First-principles data

We ran PBEsol on monoclinic PtNi$_{3}$GeSi$_{3}$ [Pm, #6] (+3% uniaxial strain along [100]) and found that its average volume per atom is 13.0 Å^3/atom.
We ran PBE on trigonal PtCu$_{2}$ [P$\bar{3}$m1, #164] and found that its average volume per atom is 13.4 Å^3/atom.
We ran PBE+D3(BJ) on monoclinic ordered Ge$_{0.5}$Si$_{0.5}$O$_{2}$ [P2$_{1}$, #4] and found that its average volume per atom is 15.2 Å^3/atom.
When rhombohedral Cd$_{2}$BiTaO$_{6}$ [R$\bar{3}$, #148] (-3% biaxial strain in the (0001) plane) is calculated with MACE-MPA-0 (machine-learned potential), the average volume per atom is 14.2 Å^3/atom.
We ran PET-OMat-S (machine-learned potential) on monoclinic ordered In$_{0.375}$Ga$_{0.5}$Al$_{0.125}$As [Pm, #6] (+1% biaxial strain in the (001) plane) and found that its average volume per atom is 26.2 Å^3/atom.
We ran r2SCAN on cubic zirconium nitride fluoride (ZrNF) [F$\bar{4}$3m, #216] and found that its average volume per atom is 11.6 Å^3/atom.
We ran PBE on trigonal TiSiC$_{2}$ [P3m1, #156] and found that its average volume per atom is 11.8 Å^3/atom.
In experiments on Li2MgPb (Fm-3m), the volume is 19.49 Å³/atom (diffraction). We ran PBEsol on hexagonal Li$_{2}$MgPb [P6$_{3}$/mmc, #194] and found that its average volume per atom is 22.1 Å^3/atom.
Experimentally, MnPt (P4/mmm) has a volume of 14.66 Å³/atom (diffraction). We ran PBE+rVV10L on MnPt [P4/mmm] and found that its average volume per atom is 14.4 Å^3/atom.
When tetragonal tantalum monophosphide (TaP) [I4$_{1}$md, #109] (-1.6% uniaxial strain along [100]) is calculated with PET-OMAD-S (machine-learned potential), the average volume per atom is 15.4 Å^3/atom.
When Hg2BrI [I4mm] is calculated with SevenNet-0 (machine-learned potential), the average volume per atom is 38.3 Å^3/atom.
When rhombohedral Zn$_{2}$Ge$_{2}$N$_{3}$Cl$_{3}$ [R3, #146] is calculated with PBEsol, the average volume per atom is 14.5 Å^3/atom.
We ran r2SCAN on La4N3F3 [P2/m] (-3% biaxial strain in the (001) plane) and found that its average volume per atom is 17.3 Å^3/atom.
We ran MACE-MPA-0 (machine-learned potential) on tetragonal ordered Zr$_{0.5}$Ti$_{0.5}$O$_{2}$ [P4/mmm, #123] and found that its average volume per atom is 10.5 Å^3/atom.
When tetragonal Ba$_{2}$SnTiO$_{6}$ [P4/mmm, #123] (at 6 GPa) is calculated with PBEsol, the average volume per atom is 12.8 Å^3/atom.
We ran r2SCAN on chalcopyrite zinc tin antimonide and found that its average volume per atom is 31.6 Å^3/atom.
When tetragonal BaZrAu$_{4}$Al$_{4}$ [P4mm, #99] (at 4 GPa) is calculated with PBE, the average volume per atom is 19.9 Å^3/atom.
When Ba4ScSbTa2O12 [P4/mmm] (+2% uniaxial strain along [110]) is calculated with PBEsol, the average volume per atom is 14.4 Å^3/atom.
In the lab, YP (Fm-3m) shows a volume of 22.69 Å³/atom (diffraction). We ran LDA on rock-salt yttrium monophosphide and found that its average volume per atom is 21.5 Å^3/atom.
When tetragonal TaAg$_{2}$ [I4/mmm, #139] (at 9 GPa) is calculated with PBE, the average volume per atom is 16.6 Å^3/atom.
We ran SevenNet-0 (machine-learned potential) on tetragonal Mg$_{4}$CuO$_{5}$ [I4/mmm, #139] and found that its average volume per atom is 9.6 Å^3/atom.
When CdZnW2O8 [P2] (+2.4% uniaxial strain along [100]) is calculated with PBE, the average volume per atom is 12.4 Å^3/atom.
We ran bond-order (force field) on trigonal CdZn$_{2}$Te$_{3}$ [P3m1, #156] (-2% uniaxial strain along [1-100]) and found that its average volume per atom is 29.3 Å^3/atom.
Measurements on LiZnN (F-43m) find a volume of 9.67 Å³/atom (diffraction). When LiZnN [P42/mmc] is calculated with PET-OMat-S (machine-learned potential), the average volume per atom is 10.1 Å^3/atom.